{"compound": "In₅GaPAs₅", "space_group": "P3m1", "method": "MACE-MPA-0 (machine-learned potential)", "VRH shear modulus G [GPa]": 22.28, "Hill Young's modulus EH [GPa]": 58.76, "elastic modulus C11 [GPa]": 89.80, "elastic modulus C12 [GPa]": 39.23, "elastic modulus C13 [GPa]": 32.04, "elastic modulus C33 [GPa]": 100.3}
{"compound": "BC8 germanium", "method": "GGA-PBE", "volume per atom [Å3/atom]": 22.2, "experiment": "Ge (Fd-3m): volume = 22.63 Å³/atom (298 K, diffraction)"}
{"compound": "La₃Hg", "space_group": "P6₃/mmc", "method": "GGA-PBEsol", "volume per atom [Å3/atom]": 29.8}
{"compound": "ordered Hf₀.₅Zr₀.₅O₂", "space_group": "Cmmm", "method": "vdW-DF-cx", "volume per atom [Å3/atom]": 12.7}
{"compound": "ordered CdTe₀.₂₅S₀.₇₅", "space_group": "P4̄3m", "system": "+2.4% uniaxial strain along [111]", "method": "GGA-PBE", "reciprocal of the direction-averaged inverse hole effective mass [m₀]": 0.234}
{"compound": "TaWMoSi₆", "space_group": "Cm", "system": "+4.5% shear strain between [100] and [010]", "method": "GGA-PBE", "electronic DOS in a window of about ±0.2 eV centered on the Fermi energy [states/eV per atom]": 0.252}
{"compound": "FeCoNiPb", "space_group": "F4̄3m", "method": "EAM (force field)", "lowest zone-centre optic mode frequency (negative when imaginary) [1/cm]": 138.1}
{"compound": "BaAlSiH", "space_group": "P3m1", "system": "-1% biaxial strain in the (0001) plane", "method": "GGA-PBE", "volume per atom [Å3/atom]": 20.9}
{"compound": "Ge₃Hf₃N₈", "space_group": "P6̄", "system": "-1% biaxial strain in the (0001) plane", "method": "PET-OMat-S+D3(BJ) (machine-learned potential)", "volume per atom [Å3/atom]": 14.5}
{"compound": "Cd₃Hg₃S₄Se₂", "space_group": "P3m1", "method": "Stillinger-Weber (force field)", "B0 [GPa]": 60}
{"compound": "YSc2N3", "space_group": "Cmcm", "system": "-0.75% uniaxial strain along [010]", "method": "GGA-PBE", "reciprocal of the direction-averaged inverse hole effective mass [m₀]": 0.350, "total energy per atom referenced to zero strain [meV atom⁻¹]": 0.200, "uniaxial stress (+ tensile, − compressive) [GPa]": -0.582}
{"compound": "ordered Ge₀.₅Si₀.₅C", "space_group": "P4̄m2", "system": "-1.5% biaxial strain in the (001) plane", "method": "GLLB-SC", "calculated minimum direct band gap [eV]": 2.932}
{"compound": "CuPt-type In₀.₅Ga₀.₅P", "system": "+3% biaxial strain in the (0001) plane", "method": "LDA", "CBM effective mass [m₀]": 0.09, "experiment": "In0.5Ga0.5P (partially ordered, R3m): electron mass = 0.08 m_e (film, from linear shift of interface free-electron to acceptor line in GaAs/In0.5Ga0.5P heterostructure, magneto-photoluminescence)"}
{"compound": "KSbF6", "space_group": "P42/mcm", "method": "GGA-PBEsol", "volume per atom [Å3/atom]": 16.9}
{"compound": "ordered Hf₀.₅Ti₀.₅O₂", "space_group": "P2₁/c", "system": "+2.25% shear strain between [001] and [010]", "method": "GGA-PBE", "CBM effective mass [m₀]": 1.05}
{"compound": "magnesium germanium nitride (MgGeN₂)", "space_group": "R3m", "method": "GW (G₀W₀@PBE)", "calculated band-gap energy [eV]": 1.34, "experiment": "MgGeN2 (Pna21): band gap = 4.28 eV (film, optical transmittance)"}